{"formula": "Cs6OSe2", "sg": "P-3m1", "xc": "r²SCAN+D3(BJ)", "cell volume per atom [Å³ per atom]": 37.7}
{"formula": "GeSi3C4", "sg": "P-4m2, tetragonal", "case": "-1.5% uniaxial strain along [001]", "xc": "PET-OMat-S (machine-learned potential)", "cell volume per atom [Å³ per atom]": 10.8}
{"formula": "full-Heusler HfPd2Sn", "case": "+0.8% biaxial strain in the (001) plane", "xc": "PBEsol", "cell volume per atom [Å³ per atom]": 17.3}
{"formula": "PdPtH6", "sg": "R-3", "case": "-1.6% biaxial strain in the (10-10) plane", "xc": "PBEsol", "cell volume per atom [Å³ per atom]": 8.0}
{"formula": "Pt2Si", "sg": "P-62m", "xc": "HISS", "cell volume per atom [Å³ per atom]": 14.2, "lab value": "Pt2Si (I4/mmm): volume 15.49 Å³/atom (diffraction)"}
{"formula": "NbNi", "sg": "P4/mmm, tetragonal", "xc": "mBEEF", "cell volume per atom [Å³ per atom]": 13.8}
{"formula": "RbScGeBr5Cl", "sg": "P1, triclinic", "xc": "PBEsol", "cell volume per atom [Å³ per atom]": 34.7}
{"formula": "CsHF2", "sg": "R-3m", "xc": "SCAN+rVV10", "cell volume per atom [Å³ per atom]": 22.6}
{"formula": "Ca3AuN", "sg": "Pm-3m, cubic", "case": "-1.2% uniaxial strain along [001]", "xc": "PBEsol", "cell volume per atom [Å³ per atom]": 21.5, "lab value": "unstrained Ca3AuN (Pm-3m): volume 22.42 Å³/atom (diffraction)"}
{"formula": "GaAl2P3", "sg": "P63mc", "xc": "HSE06", "cell volume per atom [Å³ per atom]": 20.4}
{"formula": "SnPb2O4", "sg": "P1, triclinic", "case": "+4.5% biaxial strain in the (001) plane", "xc": "rVV10", "cell volume per atom [Å³ per atom]": 19.1}
{"formula": "NaLaVO4", "sg": "P4/nmm", "case": "-0.75% uniaxial strain along [001]", "xc": "PBEsol", "remark": "not the ground state", "cell volume per atom [Å³ per atom]": 12.5}